{"compound": "IrPdB", "space_group": "Fdd2, No. 43", "method": "r2SCAN meta-GGA", "density [g/cm^3]": 13.83, "formation energy with respect to competing phases [meV/atom]": -52, "atomisation energy per atom [eV per atom]": 6.11, "DOS at the Fermi level [per eV per atom]": 0.41}
{"compound": "Sc3CuAl3Ge2", "space_group": "P-62m, No. 189", "system": "(10-10)-oriented surface", "method": "r2SCAN meta-GGA", "surface energy per unit area [J/m2]": 1.24}
{"compound": "stephanite (Ag5SbS4)", "method": "HSE06 hybrid DFT", "calculated energy gap [eV]": 1.56, "experiment": "band gap = 1.62 eV (stephanite, powder, diffuse reflectance spectroscopy)"}
{"compound": "VW12Mo11O48", "space_group": "Cmmm, No. 65", "method": "r²SCAN+U", "largest atomic magnetic moment [μ_B]": 1.75, "spontaneous magnetization [T]": 0.65, "E(lowest non-FM order) − E(FM) [meV per magnetic atom]": 2}
{"compound": "Sc5SbTe4", "space_group": "I4/m", "method": "r²SCAN+rVV10", "volume [Å^3/atom]": 25.2}
{"compound": "Hf5Al3N", "space_group": "P63/mcm, No. 193", "method": "r2SCAN meta-GGA", "modulus of elasticity in shear [GPa]": 91, "Young modulus [GPa]": 224}
{"compound": "hexagonal terbium hydroxide", "method": "r2SCAN meta-GGA", "heat of formation [eV per atom]": -2.12}
{"compound": "Rb2Li2ZrSe4", "space_group": "C222, No. 21", "method": "r²SCAN+rVV10", "B0 [GPa]": 19}
{"compound": "Ta2Mo3Si", "space_group": "P63/mmc, No. 194", "system": "(10-12)-oriented surface", "method": "r²SCAN+rVV10", "surface energy per unit area [J/m2]": 3.14}
{"compound": "CrHf15O32", "space_group": "Cm, No. 8", "method": "HSE06 hybrid DFT", "calculated energy gap [eV]": 2.62}
{"compound": "YZr2N3", "space_group": "P-3m1, No. 164", "method": "r2SCAN meta-GGA", "average surface energy γ_avg of the Wulff particle [J/m2]": 1.453, "fraction of the Wulff shape covered by the predominant {hkl} family [%]": 99, "ECS flatness": 1, "elongation of the equilibrium crystal shape": 1, "Wadell sphericity of the Wulff polyhedron": 0.81, "formation energy ΔEf for a 5 nm crystallite [eV per atom]": -1.785}
{"compound": "RbNbN2", "space_group": "Pbca, No. 61", "system": "neutral nitrogen-site vacancy, under nitrogen-rich conditions", "method": "r2SCAN meta-GGA", "formation energy [eV]": 3.65}